Calculated properties

Ba2ZrTiO6 (Fm-3m) (-1.5% strain applied along the [110] axis) was studied in DFT (LDA), where its calculated energy band gap equals 2.3 eV. Measurements on unstrained Ba2ZrTiO6 (alloy, Pm-3m) find a band gap of 3.3 eV (diffuse reflectance).
Within DFT (PBE), MgCdZn2O4 (Amm2) (+1.5% [010] uniaxial strain, lateral dimensions fixed) is found to have a calculated energy band gap of 0.7 eV.
Within SCAN, a sheet of SnZrTaSe6 is found to have a calculated energy band gap of 0.0 eV.
Within hybrid DFT (HSE06), GeSe2 (I-42d) (+4.5% uniaxial strain along [001]) is found to have a calculated energy band gap of 2.5 eV. Measurements on unstrained GeSe2 (amorphous, glass) find an optical gap of 2.24 eV (approximate).